{"compound": "ThCu2Ba2S5", "space_group": "C2/m", "method": "DFT-HSE06", "calculated min. direct gap [eV]": 1.83, "calculated band gap in the presence of spin-orbit coupling [eV]": 1.72, "calculated smallest direct gap including spin–orbit coupling (SOC) [eV]": 1.83, "experimental value": "band gap = 1.86 eV (single crystal, single-crystal optical measurement)"}